Computed values

Q: What does r2SCAN meta-GGA give for tetragonal lanthanum monotelluride (space group I4/mmm, #139)?
A: The volume is 34.2 Å³ per atom.
As measured, LaTe (Fm-3m) has a volume of 33.22 Å³/atom (diffraction).

Q: What does DFT (PBE) give for a Pb_{In} center (site 4 of 7) in rhombohedral In7As2Sb5 (space group R3m, #160) (14.3% Pb doping)?
A: The lattice constant a is 4.667 Å, the lattice constant c is 79.14 Å, the mean distance from the doped site to its 4 nearest neighbours is 2.875 Å and the change in volume per atom is 2.930 %.

Q: What does rVV10 give for trigonal Sn2SbGaTe5 (space group P3m1, #156)?
A: The density is 6.090 g/cm³, the mean distance to the nearest neighbour is 3.064 Å, the lattice constant a is 4.392 Å, the lattice constant c is 17.41 Å and the mean distance from Sn to its 6 nearest neighbours is 3.179 Å.

Task: estimate the MACE-MPA-0 (machine-learned potential) result for Ti substituting for Hf in HfTaC2 (space group R-3m) (1 in 7).
Answer: substitution energy 0.39 eV

Q: What does LAK give for monoclinic Mg2In4SbAs (space group Cc, #9) (remark: doubtful)?
A: The density of states within about 0.4 eV of the Fermi level is 0.250 states/eV per atom.

Q: What does DFT (PBE) give for cubic ReSTe(001) surface (space group F-43m, #216) (d_slab = 5.1 Å)?
A: The work function is 4.75 eV.

Q: What does DFT (PBEsol) give for tetragonal CoCu2(001) surface (space group I4/mmm, #139) (d_slab = 22.0 Å)?
A: The mean distance to the nearest neighbour is 2.449 Å, the distance between the film's outermost nuclei is 20.16 Å and the shortest distance between two atoms is 2.449 Å.

Task: estimate the SevenNet-0 (machine-learned potential) result for a neutral As-on-P antisite in CuPt-ordered In2PAs (space group R3m) (28-atom cell, from the pure elements).
Answer: formation energy -0.02 eV

Q: What does HSE06 hybrid DFT give for a (110) slab of aluminum arsenide (t ≈ 14 Å, outermost As atoms replaced with N)?
A: The calculated band gap is 0.55 eV.

Task: estimate the DFT (PBE) result for the (010) surface of TaWMo2 (space group Cmm2) (11.4 Å film).
Answer: density of states within about 0.2 eV of the Fermi level 0.734 states/eV per atom

Task: estimate the DFT (PBEsol) result for hexagonal AlVC2 (space group P63mc, #186) (remark: doubtful).
Answer: hole mass (harmonic mean over directions) 1.283 m_e

Task: estimate the DFT (PBE) result for cubic palladium diselenide(110) surface (d_slab = 8.8 Å).
Answer: surface energy 0.47 J/m²

Q: What does DFT (PBEsol) give for tetragonal LaTeF (space group P4/nmm, #129)?
A: The lattice constant a is 4.252 Å, the lattice constant c is 7.540 Å, the density is 6.955 g/cm³, the mean distance to the nearest neighbour is 2.809 Å and the shortest distance between two atoms is 2.593 Å.

Q: What does PBE0+D3(BJ) give for orthorhombic In3AsSb2(010) surface (space group Imm2, #44) (d_slab = 13.8 Å)?
A: The ionization energy is 5.27 eV.

Q: What does rev-vdW-DF2 give for a neutral V_{S} center (site 3 of 3) in trigonal Sn2S3Te (space group P3m1, #156) (24-atom supercell, elemental reference states) (remark: doubtful: it includes the strain energy of another functional's geometry)?
A: The formation energy is 1.65 eV.

Task: estimate the PET-OMat-S (machine-learned potential) result for monoclinic cobalt monogermanide(100) surface (d_slab = 11.4 Å).
Answer: surface energy 1.65 J/m²